[r2SCAN] SmFeN2 (Cmcm) (remark: 4f moments left out): largest atomic moment = 2.30 μB, magnetisation = 0.00 T, lead of parallel spins over the best other order = -186 meV per magnetic atom
[r2SCAN] TiVN2 (R-3m): largest atomic moment = 1.40 μB, magnetisation = 0.00 T, size of the spin polarisation at Fermi level = 0.0 %, lead of parallel spins over the best other order = -196.6 meV per magnetic atom
[PBE] VCO3 (R-3c): largest atomic moment = 2.23 μB, magnetisation = 0.71 T, lead of parallel spins over the best other order = 2 meV per magnetic atom
[r2SCAN+U] Rb2AgCeF6 (rubidium silver cerium fluoride) (P21/c) (remark: the magnetic order is undecided): largest atomic moment = 0.93 μB, magnetisation = 0.06 T, lead of parallel spins over the best other order = 0.0 meV per magnetic atom
[r2SCAN+U] CsCrO2 (cesium chromium oxide) (Pna21): largest atomic moment = 2.37 μB, magnetisation = 0.47 T, lead of parallel spins over the best other order = 19 meV per magnetic atom
[r2SCAN] intermetallic LaMn4Sn2 (P4/nmm): largest atomic moment = 4.00 μB, magnetisation = 0.30 T, size of the spin polarisation at Fermi level = 2 %, lead of parallel spins over the best other order = -144 meV per magnetic atom
[r2SCAN+rVV10] NaMnSe2 (sodium manganese selenide) (P3m1): largest atomic moment = 3.98 μB, magnetisation = 0.48 T, size of the spin polarisation at Fermi level = 100 %, lead of parallel spins over the best other order = 5 meV per magnetic atom
[r2SCAN+rVV10] Cs2LiRuBr6 (cesium lithium ruthenium bromide) (P-3m1): largest atomic moment = 0.78 μB, magnetisation = 0.00 T
[r2SCAN] Sc2ZrAs2 (scandium zirconium arsenide) (P4/mbm) (remark: the magnetic order is undecided): largest atomic moment = 0.19 μB, magnetisation = 0.00 T, size of the spin polarisation at Fermi level = 0.0 %, lead of parallel spins over the best other order = -1 meV per magnetic atom
[r2SCAN+U] Ca3Co3Fe2O12 (calcium cobalt iron oxide) (I41/acd): largest atomic moment = 3.67 μB, magnetisation = 0.15 T, lead of parallel spins over the best other order = -28 meV per magnetic atom
[r2SCAN] intermetallic Tm6FeBi2 (P-62m) (remark: 4f moments left out): largest atomic moment = 2.50 μB, magnetisation = 0.04 T, size of the spin polarisation at Fermi level = 70 %, lead of parallel spins over the best other order = 27 meV per magnetic atom
[PBE] delafossite copper(I) ferrite (R-3m): largest atomic moment = 3.59 μB, magnetisation = 0.00 T, lead of parallel spins over the best other order = -119 meV per magnetic atom; vs observed: ordered moment 4.4 μB (delafosite, for Fe), saturation moment per atom 1.25 μB (delafossite, rhombohedral, powder, in a saturating field, 8 K, pulsed-field magnetization)